Computed values

Q: What does PET-OMAD-S (machine-learned potential) give for ordered Mg0.75Zn0.25S [Cm]?
A: The heat of formation is -1.26 eV atom⁻¹.

Q: What does r2SCAN+rVV10 give for Co2PtNi [Pmmm] (remark: doubtful: it includes the strain energy of another functional's geometry)?
A: The heat of formation is -0.07 eV atom⁻¹.

Q: What does LDA give for TiGe [P63/mmc] (from an initial WZ structure)?
A: The heat of formation is -0.17 eV atom⁻¹.

Task: estimate the PBE result for Mg2B2O5 [P-1].
Answer: heat of formation -2.65 eV atom⁻¹

Q: What does r²SCAN give for HfMoN2 [P-6]?
A: The heat of formation is -1.24 eV atom⁻¹.

Task: estimate the revPBE result for a free-standing 2D crystal of Ge4NH4I (remark: doubtful: it includes the strain energy of another functional's geometry).
Answer: heat of formation 0.31 eV atom⁻¹

Task: estimate the PBE result for Y4SbO4Cl [C2/m].
Answer: heat of formation -2.93 eV atom⁻¹

Q: What does PW91 give for NbMo3Se8 [Pmm2] (remark: doubtful: it includes the strain energy of another functional's geometry)?
A: The heat of formation is -0.73 eV atom⁻¹.

Task: estimate the LDA result for InF3 [Pm-3m].
Answer: heat of formation -2.57 eV atom⁻¹
Measurements on InF3 (R-3c) find a formation enthalpy of -1189.9 kJ/mol, or -3.0831 eV/atom (298 K).

Task: estimate the PBEsol result for ordered Sn0.25Si0.25Ge0.5 [Pmm2].
Answer: heat of formation 0.08 eV atom⁻¹

Q: What does PET-OMat-S (machine-learned potential) give for Y3Sc2InN6 [P2/m]?
A: The heat of formation is -1.45 eV atom⁻¹.

Task: estimate the PET-OMat-S (machine-learned potential) result for ordered In0.5Ga0.5Sb [C222].
Answer: heat of formation 0.02 eV atom⁻¹

Q: What does LDA give for ZrSn3Se8 [P-3m1] (remark: doubtful: it includes the strain energy of another functional's geometry)?
A: The heat of formation is -0.55 eV atom⁻¹.

Q: What does PET-OMAD-S (machine-learned potential) give for ordered Cd0.2Zn0.8S [R3m]?
A: The heat of formation is -0.77 eV atom⁻¹.

Task: estimate the PBE+D3(BJ) result for ordered SnSSe0.5Te0.5 [P3m1].
Answer: heat of formation -0.34 eV atom⁻¹

Q: What does vdW-DF-cx give for B4C2Sn [R3m]?
A: The heat of formation is 0.74 eV atom⁻¹.

Q: What does PBE give for fluorite HfO2?
A: The heat of formation is -3.48 eV atom⁻¹.
Measurements on HfO2 (phase not stated) find a formation enthalpy of -3.959 eV/atom.

Q: What does TPSS give for Pb2Cd2SnSe5 [R3m] (remark: doubtful: it includes the strain energy of another functional's geometry)?
A: The heat of formation is -0.53 eV atom⁻¹.

Task: estimate the PET-OMAD-S (machine-learned potential) result for B2NAs [R3m].
Answer: heat of formation 0.04 eV atom⁻¹

Task: estimate the PBEsol result for ordered CdS0.5Se0.25Te0.25 [P3m1].
Answer: heat of formation -0.51 eV atom⁻¹

Q: What does MACE-MPA-0 (machine-learned potential) give for Ta2N [P-31m]?
A: The heat of formation is -0.91 eV atom⁻¹.
Experiment gives it a formation enthalpy of -270.7 kJ/mol (298.15 K, combustion bomb calorimetry).

Task: estimate the PBEsol result for LiLaCdP2 [Pmmm].
Answer: heat of formation -0.80 eV atom⁻¹

Task: estimate the MACE-MPA-0 (machine-learned potential) result for Sc2YAlO6 [R3].
Answer: heat of formation -3.47 eV atom⁻¹

Task: estimate the PBE result for Fe2Pd3Ag3 [P4mm].
Answer: heat of formation 0.11 eV atom⁻¹